Computed values

Within HISS, RhNiY (P6̄m2, no. 187) is found to have a computed energy band gap of 0.00 eV. Cu₄Ca₂Te₃Se (Cm, no. 8) (at 3 GPa) was studied in HSE, where its computed energy band gap equals 1.71 eV. Within HSE06+D3(BJ), Pt₃TeS₂Se₃ (Cm, no. 8) (-1% uniaxial strain along [010]) is found to have a computed energy band gap of 0.00 eV. TiIn₂H₆ (C2/m, no. 12) was studied in HSE, where its computed energy band gap equals 0.00 eV. CdBaOS (P6₃mc, no. 186) was studied in HSE, where its computed energy band gap equals 3.04 eV. In the lab, BN (hexagonal, P63/mmc) shows a band gap of 6.0 eV. Within DD-RSH-CAM, BN (Fmm2) is found to have a computed energy band gap of 5.90 eV. CoLa₂Ge (R3m, no. 160) was studied in DFT-LDA, where its computed energy band gap equals 0.00 eV. Sr₃BaS₄ (P4/mmm, no. 123) was studied in GW (G0W0 from PBEsol), where its computed energy band gap equals 3.68 eV. L10 PdAg (1 + 1 superlattice) was studied in HSE12s, where its computed energy band gap equals 0.00 eV. Within HSE, Nb₄N₅ (I4/m, no. 87) (-1.6% biaxial strain in the (001) plane) is found to have a computed energy band gap of 0.00 eV. When LiNb3O8 (P21/c) at ambient pressure is measured, the band gap is 3.71 eV (powder, diffuse reflectance). LiNb3O8 (Cm) (at 4 GPa) was studied in HSE, where its computed energy band gap equals 3.89 eV. Within DFT-LDA, RhAgRb₂H₆ (P3̄m1, no. 164) (-3% biaxial strain in the (0001) plane) is found to have a computed energy band gap of 2.09 eV. CaLi2As2 (P-3m1) (on the lattice of CaCu2As2) was studied in MS2, where its computed energy band gap equals 0.00 eV. Au₂TlSb (R3̄m, no. 166) was studied in LAK, where its computed energy band gap equals 0.00 eV. Al₂Co₂Ti (I4/mmm, no. 139) (at 4 GPa) was studied in PBEsol+SOC, where its computed energy band gap equals 0.00 eV. MgRbSbI₆ (P312, no. 149) (at 8 GPa) was studied in DFT-LDA, where its computed energy band gap equals 2.09 eV. Within HSE, AlScIn₂O₆ (R3̄, no. 148) is found to have a computed energy band gap of 3.98 eV. Within HSE, Al₃Ta₂ (P4/m, no. 83) is found to have a computed energy band gap of 0.00 eV. SnPdNi₂ (I4/mmm, no. 139) (on the lattice of Ni2AuSn) was studied in SCAN, where its computed energy band gap equals 0.00 eV. Within r²SCAN, CrCu₂S₄ (I4̄2m, no. 121) (at 8 GPa) is found to have a computed energy band gap of 0.39 eV. Sn₄Ni (I4/mmm, no. 139) (-1.2% biaxial strain in the (001) plane) was studied in HSE, where its computed energy band gap equals 0.00 eV. Within LMBJ, Al₂SbBi (P4̄m2, no. 115) is found to have a computed energy band gap of 1.04 eV. YHfRuAg (P4mm) was studied in HSE, where its computed energy band gap equals 0.00 eV. Ni₃La₂Ge (P6̄m2, no. 187) was studied in r2SCAN+SOC, where its computed energy band gap equals 0.00 eV.